Calculated properties

Compound  Space group  experimental value  Theory  Result
Ni4GaSn  Pmc21  -  DFT (r2SCAN)  formation enthalpy -0.20 eV/atom
cobalt sulfate  P3₁21, no. 152  CoSO4 (orthorhombic): formation enthalpy -1.5 eV/atom (298 K)  r²SCAN+U  formation enthalpy -1.51 eV/atom
K₄W₂O₆S₂·3H₂O  C2/c, no. 15  -  DFT (r2SCAN)  formation enthalpy -1.68 eV/atom
Ca3SbP  Pnma  -  r²SCAN+rVV10  mean Bader basin volume V_Bader of Ca 16.1 Å3; mean Bader basin volume V_Bader of Sb 61.8 Å3; mean Bader basin volume V_Bader of P 41.8 Å3
BaSrAgGe₃  Fmmm, no. 69  -  DFT (r2SCAN)  principal EFG component Vzz at the Ba site 3.53 ×10²¹ V/m²; quadrupole asymmetry parameter for barium 0.14; absolute value of eQV_zz/h at the barium nucleus 20.1 MHz; highest Ba NQR frequency 10.1 MHz; principal EFG component Vzz at the Sr site 0.25 ×10²¹ V/m²; quadrupole asymmetry parameter for strontium 0.46
YAu₈In₂  C2/m, no. 12  -  DFT (r2SCAN)  n(Y 4d) per atom summed over filled states 2.2; occupied Y 4d band centre relative to EF -3.58 eV; n(Au 5d) per atom summed over filled states 9.7; occupied Au 5d band centre relative to EF -4.86 eV; n(In 5s) per atom summed over filled states 1.3; occupied In 5s band centre relative to EF -6.17 eV
C₁₄H₂₄FeKN₈  I4/m, no. 87  -  r²SCAN+rVV10  magnetic moment at the Fe site 0.88 μB
Hf₄SnSi  P4/mcc, no. 124  -  DFT (r2SCAN)  incompressibility 133 GPa
Li4Mg2HgGa  P-4m2  -  DFT (r2SCAN)  λ at the reflectance dip 580 nm; reflectance at the dip 18 %
Mg3ZnGa2  Cmmm  -  DFT (r2SCAN)  elastic modulus c44 25.2 GPa; elastic modulus c55 25.8 GPa; elastic modulus c66 30.3 GPa
Rh₂TiSb  I4/mmm, no. 139  -  DFT (r2SCAN)  principal EFG component Vzz at the Rh site 0.47 ×10²¹ V/m²; quadrupole asymmetry parameter for rhodium 0.04; principal EFG component Vzz at the Ti site 0.16 ×10²¹ V/m²; quadrupole asymmetry parameter for titanium 0.26; absolute value of eQV_zz/h at the titanium nucleus 0.970 MHz; highest Ti NQR frequency 0.206 MHz
manganese(III) metaphosphate  P-1, no. 2  MnP3O9 (Pccn): volume 12.66 Å³/atom (diffraction)  r²SCAN+U  mean atomic volume 12.5 Å³ per atom